First-principles data

NbTiSc<sub>2</sub>CN<sub>3</sub> (P6<sub>3</sub>mc); GGA-PBEsol; density 5.60 g/cm³; energy above competing phases 77 meV/atom; states at Fermi level 0.08 per eV per atom
Be<sub>2</sub>Nb<sub>4</sub>C<sub>5</sub> (P-3m1); isotropic Eliashberg theory in r2SCAN; superconducting temperature by isotropic Eliashberg theory in r2SCAN 5.3 K
Li<sub>2</sub>C<sub>6</sub>H<sub>2</sub>O<sub>4</sub>·2H<sub>2</sub>O (C2/m); r²SCAN; shear modulus 17 GPa; Young's modulus 43 GPa
(PH<sub>4</sub>)Cl·3HF (P1); r2SCAN, static, by perturbation theory; largest static d for like polarisations 3.77 pm/V; powder-averaged static d 2.08 pm/V
HfWRe2N6 (Amm2); r²SCAN; shear modulus 136 GPa; Young's modulus 347 GPa
In6SnO7(OH)7 (P1); r²SCAN; bulk modulus 130 GPa
KBaBiUO7 (Imma), temperature: 900, bands: hse06, carriers: electrons, doping: 19; AMSET without the carriers' screening of phonons (r2SCAN's bands fitted to HSE06's, without spin-orbit coupling); Seebeck coefficient with 10¹⁹ electrons per cm³ at 900 K by AMSET -595 μV/K; peak power factor with electrons at 900 K by AMSET 5.4 μW/(cm K²); peak power factor with electrons at 900 K by AMSET along the best axis 16.1 μW/(cm K²); ratio of the best axis's peak power factor with electrons at 900 K by AMSET to the worst axis's at that doping 164.8; peak figure of merit with electrons at 900 K for an assumed lattice 0.40
Er<sub>4</sub>BaLi<sub>2</sub>Te<sub>6</sub> (R3m); r²SCAN; ratio of the second-greatest to the greatest of the three principal plasma energies 1; share of sunlight that a flat surface absorbs 56 %; transmittance of daylight through a film 10 nm thick 78 %; plasmonic quality −ε1/ε2 at 633 nm 0.00; reflectance at 633 nm 22 %; contrast of the reflectance between polarisations at 633 nm 9 points
Al<sub>2</sub>Zn<sub>3</sub>Si<sub>7</sub>Se<sub>4</sub> (P-4m2), temperature: 300, grain: 20; Boltzmann equation in PET-MAD, on a structure that the potential relaxed and DFT didn't; mean lattice thermal conductivity at 300 K by the Boltzmann equation in a learned potential 13.94 W/(m K); lattice thermal conductivity in its best direction at 300 K by the Boltzmann equation in a learned potential 16.94 W/(m K); lattice thermal conductivity in its worst direction at 300 K by the Boltzmann equation in a learned potential 7.93 W/(m K); ratio of the best direction's lattice thermal conductivity to the worst's at 300 K by the Boltzmann equation in a learned potential 2.14; mean lattice thermal conductivity with one isotope of each element at 300 K by the Boltzmann equation in a learned potential 14.63 W/(m K); mean width of the phonons, as a share of their frequency, at 300 K by the Boltzmann equation in a learned potential 0.62 %
Sr2Fe2O5 (Ima2), (110) surface; r²SCAN; surface energy 1.15 J/m²
Pt<sub>3</sub>ZnO<sub>6</sub> (Cmmm); r²SCAN; bulk modulus 221 GPa
Sr3Fe2O5Cl2 (I4/mmm); r2SCAN+U; shear modulus 45 GPa; Young's modulus 112 GPa
MgNb2O4 (Pbcn); r²SCAN; bulk modulus 171 GPa
CaAl<sub>2</sub>O<sub>4</sub> (calcium monoaluminate) (R3); r²SCAN; net moment 0.00 μB per atom
Mo<sub>3</sub>Cu<sub>2</sub>Cs<sub>2</sub>O<sub>12</sub> (P2<sub>1</sub>2<sub>1</sub>2<sub>1</sub>); r2SCAN+U (remark: the magnetic order is undecided); net moment 0.00 μB per atom
calcite-type aluminium orthoborate, temperature: 300; Boltzmann equation in the hybrid HSE06; mean lattice thermal conductivity in HSE06 at 300 K 42.2 W/(m K); lattice thermal conductivity in its worst direction at 300 K by the Boltzmann equation in HSE06 40.64 W/(m K); ratio of the best direction's lattice thermal conductivity to the worst's at 300 K by the Boltzmann equation in HSE06 1.06; mean width of the phonons, as a share of their frequency, at 300 K by the Boltzmann equation in HSE06 0.56 %; share of the lattice thermal conductivity that is tunnelling between modes at 300 K by the Boltzmann equation in HSE06 1.09 %
Fe<sub>2</sub>CuKO<sub>4</sub> (P-6m2); r2SCAN+U with independent particles and r2SCAN+U's gap, where absorption reaches 1 per μm (remark: by direct transitions alone, 0.05 eV above the indirect gap); photon energy at which absorption reaches 1 per μm 1.03 eV
Zn<sub>4</sub>HgSr (P-6m2); r²SCAN; density 7.69 g/cm³; energy above competing phases 103 meV/atom; cohesive energy 1.57 eV/atom; states at Fermi level 0.35 per eV per atom
AgCsF<sub>2</sub> (P4/mmm); r²SCAN; energy of formation -2.00 eV per atom
BeAlBS4 (I-4); r²SCAN; calculated band gap 2.68 eV
CuAgBaSiTe<sub>4</sub> (P3<sub>1</sub>); r²SCAN; volume 31.9 Å³ per atom
α-trigermanium tetranitride; r²SCAN; volume 12.4 Å³ per atom
BaCaTl6 (P4/mmm); r²SCAN; energy of formation -0.29 eV per atom
CaGe2O5 (Pbam); r²SCAN; volume 10.8 Å³ per atom [measured: CaGe2O5 (P1): volume 11.28 Å³/atom (diffraction)]
SrB<sub>6</sub>O<sub>4</sub>N<sub>4</sub> (C2/c); HSE; calculated least direct gap 6.07 eV; density 2.80 g/cm³; energy above competing phases 19 meV/atom
TlBiO2 (Pm); r²SCAN; calculated least direct gap 1.69 eV
Sb2TeSe2 (R-3m); r2SCAN+rVV10; shear modulus 21 GPa; Young's modulus 53 GPa
TaCuAgRbTe<sub>4</sub> (Ama2); r²SCAN; net moment 0.00 μB per atom
ScBiTe<sub>3</sub> (C2/c), (100) surface plane; r2SCAN+D4; surface energy 0.34 J/m²
PdCa<sub>9</sub> (P6<sub>3</sub>/mcm); r²SCAN (remark: the magnetic order is undecided); largest atomic moment 0.06 μB; magnetisation 0.00 T; size of the spin polarisation at Fermi level 0.00 %
NiAl2O4 (Imma), temperature: 300; r2SCAN+U (remark: without scattering by spins); lattice thermal conductivity in its best direction at 300 K by the Boltzmann equation in r2SCAN+U 39.40 W/(m K); mean lattice thermal conductivity with one isotope of each element at 300 K by the Boltzmann equation in r2SCAN+U 39.37 W/(m K); lattice thermal conductivity along a at 300 K by the Boltzmann equation in r2SCAN+U 39.40 W/(m K); lattice thermal conductivity along b at 300 K by the Boltzmann equation in r2SCAN+U 38.37 W/(m K); lattice thermal conductivity along c at 300 K by the Boltzmann equation in r2SCAN+U 37.53 W/(m K)
Ga<sub>2</sub>Pd<sub>5</sub>O<sub>8</sub> (C2/m); r²SCAN; volume 11.7 Å³ per atom